| Crystal | Space group | System | observed | Theory | Remark | Volume per atom [Å³/atom] |
|---|---|---|---|---|---|---|
| Ge2SeTe | Cm | +1.5% biaxial strain in the (001) plane | - | r2SCAN | - | 26.3 |
| UAs | Pm-3m | - | UAs (Fm-3m): volume 23.96 Å³/atom (diffraction) | MACE-MPA-0 (machine-learned potential) | - | 21.3 |
| AlTa3C4 | C2/m | - | - | MACE-MPA-0 (machine-learned potential) | - | 10.9 |
| monoclinic Ag3InP2O8 | C2/m | - | - | r2SCAN | - | 12.7 |
| trigonal MgCd5S3Te3 | P3m1 | - | - | PBEsol | - | 29.1 |
| cubic PbHg3Te4 | P-43m | - | - | HSE06 | - | 38.6 |
| tetragonal Au4ZrS4 | I-42m | - | - | r2SCAN | - | 22.6 |
| trigonal W2NbS5Te | P3m1 | - | - | LDA | - | 18.5 |
| orthorhombic C6H2F2N2O | P212121 | - | - | r2SCAN+D3(BJ) | doubtful | 11.3 |
| tetragonal CsNa2BiSe4 | I-42m | - | - | LDA | - | 31.7 |
| orthorhombic MgCdHgS3 | C2221 | - | - | PBEsol+D3(BJ) | - | 23.7 |
| tetragonal K2TiBr6 (potassium hexabromotitanate) | I4/m | - | - | r2SCAN | - | 31.4 |
| orthorhombic Ni3S2 (nickel subsulfide) | Cmcm | - | Ni3S2 (R32): volume 13.60 Å³/atom (diffraction) | r2SCAN | - | 12.0 |
| monoclinic H3PO4 (phosphoric acid) | Cm | - | H3PO4 (P212121): volume 8.81 Å³/atom (295 K, diffraction) | r2SCAN+D4 | - | 8.7 |
| NbSi2O6 | P-31m | +0.75% uniaxial strain along [0001] | - | SCAN+rVV10 | - | 9.1 |
| Ba2MnO3 | P-3m1 | at 16 GPa | Ba2MnO3 (Cc) at ambient pressure: volume 17.88 Å³/atom (diffraction) | r2SCAN | - | 15.1 |
| orthorhombic Ta2NbW5 | Cmmm | - | - | PET-MAD-S 1.6 (machine-learned potential) | - | 16.7 |
| hexagonal Hf3RhNi2Al3 | P-62m | - | - | r2SCAN | - | 16.0 |
| tetragonal Cs2AuH5 | I4mm | -2% biaxial strain in the (001) plane | - | PBEsol+D4 | - | 21.0 |
| hexagonal Nb6ZnBi2 | P-62m | - | - | r2SCAN+SOC | - | 19.5 |
| rhombohedral Pb3Cd2S5 | R-3m | - | - | r2SCAN | - | 24.0 |
| monoclinic Hf2NbSnS8 | P2/m | - | - | rVV10 | - | 22.4 |
| orthorhombic AsNiO3 | Pnma | - | - | PET-OMat-S (machine-learned potential) | not the ground state | 11.0 |
| hexagonal Cu3Sn | P63/mmc | +2.4% biaxial strain in the (11-20) plane | unstrained Cu3Sn (Cmcm): volume 14.28 Å³/atom (293 K, diffraction) | OFR2 | - | 14.1 |
| monoclinic HfS3 (hafnium trisulfide) | P21/m | -1.5% uniaxial strain along [100] | - | HSE06+D3 | - | 20.3 |
| monoclinic MoAu5 | P2/m | +0.8% biaxial strain in the (001) plane | - | SevenNet-l3i5 (machine-learned potential) | - | 18.0 |
| CdZn2SeTe2 | P3m1 | +1.5% uniaxial strain along [11-20] | - | HSE06 | - | 29.2 |
| orthorhombic ZrPtGe | Pnma | - | volume 16.91 Å³/atom (295 K, diffraction) | r2SCAN | - | 17.1 |
| tetragonal ZrMn2Pd9 | P4/mmm | +2.4% uniaxial strain along [100] | - | PBEsol | - | 14.9 |
| MoO3 | Cmcm | - | MoO3 (Pnma): volume 12.69 Å³/atom (diffraction) | r2SCAN+rVV10 | - | 12.2 |
| θ-alumina | - | +3.6% uniaxial strain along [100] | unstrained Al2O3 (C2/m): volume 9.37 Å³/atom (diffraction) | BEEF-vdW | - | 9.8 |
| monoclinic Co2Ni2AgAl5 | P2/m | - | - | PBEsol | - | 12.4 |